Simulation summary

Task: estimate the DFT (PBEsol) result for HfTi3P4 (Pm-3m).
Answer: bulk elastic modulus 146 GPa

Q: What does DFT (r2SCAN) give for InGa5P5Sb (P3m1, No. 156) (+1.2% isotropic strain within the (0001) plane)?
A: The strain perpendicular to the (0001) plane is -0.434 %.

Q: What does DFT (PBEsol) give for TaMnCoAl (F-43m, No. 216)?
A: The ΔHf is -0.42 eV/atom.

Task: estimate the PET-OMAD-S (machine-learned potential) result for LiKPdH2 (I4mm, No. 107).
Answer: lowest zone-center optical phonon frequency (negative if imaginary) 50.25 cm⁻¹

Task: estimate the hybrid DFT (HSE06) result for Sn3Ge2SiN8 (R3m).
Answer: mean atomic volume 11.1 Å³ per atom

Q: What does WC give for K4InIBr4 (I4/m, No. 87) (remark: doubtful: it includes the strain energy of another functional's geometry)?
A: The mixing enthalpy with respect to I4/m K4InBr5 and I4/m K4InI5 is 3.191 meV atom⁻¹.

Q: What does DFT (r2SCAN) give for Sr2Ag2PSb (Amm2)?
A: The mean atomic volume is 26.1 Å³ per atom.

Task: estimate the DFT (PBEsol) result for ordered SrSe0.75Te0.25 (I4/mmm, No. 139).
Answer: ΔHf -1.97 eV/atom

Q: What does DFT (r2SCAN) give for In2AlP2N (Cm, No. 8) (remark: without LO-TO splitting)?
A: The maximum zone-center phonon frequency (no LO-TO splitting) is 676 cm⁻¹.

Q: What does DFT (r2SCAN) give for Ta3Fe3Ni3AlGa2 (Imm2)?
A: The ΔHf is -0.29 eV/atom.

Task: estimate the DFT (r2SCAN) result for Ta2ZrTiN4 (Cmmm).
Answer: mean atomic volume 10.7 Å³ per atom

Q: What does rev-vdW-DF2 give for LiBS2 (I-42d, No. 122)?
A: The conduction-band effective mass is 0.42 m0.

Task: estimate the DFT (LDA) result for ordered Al0.5In0.5Te0.5S2.5 (P1, No. 1) (remark: doubtful: it includes the strain energy of another functional's geometry).
Answer: ΔHf -0.52 eV/atom

Q: What does AM05 give for orthorhombic OsB2 (Pmmn) (at 6 GPa)?
A: The density of electronic states g(E) within roughly 0.2 eV on either side of the Fermi level is 0.203 states/eV per atom.

Q: What does DFT (PBEsol) give for pseudocubic Si3P4 (P-43m)?
A: The lowest zone-center optical phonon frequency (negative if imaginary) is 142.5 cm⁻¹.

Experimentally, unstrained AuIn2 (Fm-3m) has a volume of 22.91 Å³/atom (diffraction).
Q: What does revTPSS give for AuIn2 (Fm-3m, No. 225) (under uniaxial strain of +1.5% in the [110] direction)?
A: The mean atomic volume is 23.4 Å³ per atom.

Task: estimate the SevenNet-0 (machine-learned potential) result for BaIrNiAs2 (I-4m2).
Answer: mean atomic volume 21.4 Å³ per atom

Experimentally, ZnS (phase not stated) has a band gap of 3.7 eV (298 K).
Task: estimate the PBEsol0 result for ZnS (P63mc).
Answer: calculated energy band gap 3.92 eV

Q: What does MACE-MPA-0 (machine-learned potential) give for Cr6Al2GaC3 (C2/m, No. 12)?
A: The ΔHf is -0.18 eV/atom.

Task: estimate the DFT (PBEsol) result for AlB3N4 (P-43m, No. 215).
Answer: lowest zone-center optical phonon frequency (negative if imaginary) 454.4 cm⁻¹, isotropic average of the lattice thermal conductivity tensor at room temperature 140.7 W/m-K and orientation-averaged phonon thermal conductivity at room temperature for isotopically pure material 148.5 W/m-K

Task: estimate the PBEsol+DMFT result for Ti2W3C2N3 (P3m1, No. 156).
Answer: maximum long-time d-shell magnetic moment in the paramagnetic phase 0.210 Bohr magnetons, maximum short-time (τ = 0) d-shell moment 1.506 Bohr magnetons and quasiparticle mass enhancement 1.175

Task: estimate the DFT (r2SCAN) result for AgCuAl2Se4 (I-42m).
Answer: conduction-band effective mass 0.16 m0

Task: estimate the r2SCAN+D3(BJ)-ATM result for Ta2NbV3C3 (P3m1, No. 156).
Answer: ΔHf -0.59 eV/atom

Q: What does GAM give for Zr2CoSi2 (C2/m, No. 12) (under uniaxial strain of -2% in the [100] direction)?
A: The calculated energy band gap is 0.00 eV.

Task: estimate the PET-OMat-S (machine-learned potential) result for NaTlSe2 (R-3m, No. 166) (remark: without LO-TO splitting).
Answer: maximum zone-center phonon frequency (no LO-TO splitting) 150 cm⁻¹

Task: estimate the DFT (r2SCAN) result for ordered Ta0.25Nb0.75As0.25Sb0.75 (Pmm2, No. 25).
Answer: mean atomic volume 20.4 Å³ per atom

Q: What does DFT (PBEsol) give for LuFCl2 (C2/c)?
A: The bulk elastic modulus is 67 GPa.

Task: estimate the DFT (r2SCAN) result for CdAl4As4Se (R3m, No. 160) (keeping the CdAl4As4S lattice).
Answer: calculated energy band gap 1.92 eV

Q: What does DFT (LDA) give for ordered Mg2Sn0.5Si0.5O4 (F-43m, No. 216) (remark: doubtful: it includes the strain energy of another functional's geometry)?
A: The ΔHf is -2.82 eV/atom.

Q: What does hybrid DFT (HSE06) give for Y4HfRu (P4/mmm, No. 123)?
A: The bulk elastic modulus is 54 GPa.

Q: What does DFT (r2SCAN) give for Sc2ZrTe4 (Cmmm, No. 65)?
A: The density of electronic states g(E) within roughly 0.2 eV on either side of the Fermi level is 0.639 states/eV per atom.

Task: estimate the MACE-MPA-0 (machine-learned potential) result for Mg2Cd2Hg2TeS5 (C2, No. 5) (remark: without LO-TO splitting).
Answer: maximum zone-center phonon frequency (no LO-TO splitting) 305 cm⁻¹